hexagonal PtTi₆As₂ (P-62m) | DFT (PBEsol) | E_f: -0.82 eV/atom
orthorhombic Al₃Ni₅ (Cmmm), +1% biaxial strain in the (010) plane | optB88-vdW | computed electronic band gap: 0.00 eV
monoclinic SnZn₂SeS₃ (Cm) | DFT (PBEsol) | average volume per atom: 22.6 A^3/atom
tetragonal Ti₂Ta₂GeSi (P4mm) | LAK | computed electronic band gap: 0.00 eV
tetragonal PtMo₂Ti₃ (P4/mmm) | PET-OMat-S (machine-learned potential) | elastic constant C44: 19.01 GPa | ν_VRH: 0.418 | aggregate compressional wave velocity VP: 4.813 km s⁻¹ | vt (polycrystal): 1.803 km s⁻¹ | Debye temperature from elastic wave velocities: 242.8 K
In2BP3 (I-4m2), +3% uniaxial strain along [001], other dimensions held | SOGGA | E(ε) − E(0): 8.437 meV/atom | axial stress under uniaxial loading (tensile positive): 4.595 GPa
TlInMo2O8 (P-3m1) | hybrid DFT (HSE06) | computed electronic band gap: 5.74 eV
tetragonal CdLiCsSe₂ (I-4m2) | AM05 | average volume per atom: 28.5 A^3/atom
monoclinic BiLa₄AsSb₂ (P2/m) | DFT (r2SCAN) (remark: without LO-TO splitting) | maximum zone-center phonon frequency (no LO-TO splitting): 153 cm^-1
cubic ZnAgPdSc (F-43m) | hybrid DFT (HSE06) (remark: without LO-TO splitting) | maximum zone-center phonon frequency (no LO-TO splitting): 222 cm^-1
orthorhombic AlScN₂ (Pmc2₁) | DFT (PBEsol) (remark: doubtful) | cell parameter along the c axis: 4.458 Å
tetragonal Al₅Ni₄Pt (P4/mmm) | PET-OMat-S (machine-learned potential) | E_f: -0.71 eV/atom
LaSi2NbO8 (I-4m2) | DFT (r2SCAN) (remark: without LO-TO splitting) | maximum zone-center phonon frequency (no LO-TO splitting): 1051 cm^-1
rhombohedral AuCsBr₆ (R-3) | PET-MAD-S 1.6 (machine-learned potential) | lowest zone-centre optic mode frequency (negative when imaginary): 40.59 cm^-1
rhombohedral V₆C₃N (R3) | DFT (PBEsol) | average volume per atom: 9.9 A^3/atom
orthorhombic Ti₂ScKO₆ (Imm2) | DFT (PBEsol) | E_f: -3.00 eV/atom
rhombohedral NaGeCl₃ (R3c) | DFT (PBEsol) | mean electronic dielectric constant ε∞: 3.421 | isotropically averaged refractive index n(λ → ∞): 1.850 | optical birefringence (extraordinary minus ordinary): -0.004
NaInSe2 (P-3m1), -3% biaxial strain in the (0001) plane, other dimensions held | DFT (PBEsol) (remark: without LO-TO splitting) | maximum zone-center phonon frequency (no LO-TO splitting): 223 cm^-1
tetragonal PtIr (P4/nmm), on the lattice of FePt | TM | density of states N(E) averaged over approximately EF ± 0.2 eV: 1.062 states/eV per atom | ⟨vF⟩: 4.680 10⁵ m/s
trigonal CuNb₂CS₂ (P3m1) | LDA (VWN) | computed electronic band gap: 0.00 eV
monoclinic CdCu₂SiSTe₂Se (Cm), +1.2% shear strain between [100] and [010] | MS-B86bl | computed smallest valence-to-conduction band gap at the same k-point: 0.558 eV
hexagonal Zn₅Ba (P6/mmm) | hybrid DFT (HSE06) | E_f: -0.14 eV/atom
Sr3Ca3Pt3Ag2Au (C2), +1.2% biaxial strain in the (100) plane | rVV10 | computed electronic band gap: 0.00 eV
rhombohedral perovskite NiLaO₃ | MS0 (remark: doubtful) | E_f: -2.52 eV/atom
monoclinic AsP₃Te₆ (Pm) | r2SCAN+D3(BJ) (remark: doubtful: the cells may differ in a second way, such as a distortion that only some of them made, so their differences needn't come from the stated change) | average distance from each atom to its closest neighbor: 2.595 Å | As–neighbour distance averaged over the 6 closest atoms: 2.901 Å | P–neighbour distance averaged over the 6 closest atoms: 2.874 Å
CuAl (Pm-3m) | EAM (force field) | average volume per atom: 11.5 A^3/atom [experiment: CuAl (C2/m): volume 14.03 Å³/atom (diffraction)]
monoclinic MoP₂ (C2/m) | DFT (r2SCAN) (remark: without LO-TO splitting) | maximum zone-center phonon frequency (no LO-TO splitting): 467 cm^-1
tetragonal Bi₂Ca₅O₂ (P4/mmm) | r2SCAN+D3(BJ) | computed electronic band gap: 1.04 eV
tetragonal InTi₂HfB (P4/mmm) | BEEF-vdW | density of states N(E) averaged over approximately EF ± 0.2 eV: 0.702 states/eV per atom | Hill shear modulus: 90.26 GPa | aggregate Young's modulus Y (VRH): 218.0 GPa | elastic constant C11: 273.3 GPa | elastic constant C12: 54.85 GPa | elastic constant C13: 39.77 GPa
Hf2ZrTiN4 (Pmm2) | SevenNet-0 (machine-learned potential) | E_f: -1.76 eV/atom
Pt2Pd2CoNi3 (C2/m) | EAM (force field) | Debye temperature from elastic wave velocities: 297.0 K
rhombohedral Sn₃NO₄F₃ (R3), at 10 GPa | DFT (r2SCAN) | average volume per atom: 13.3 A^3/atom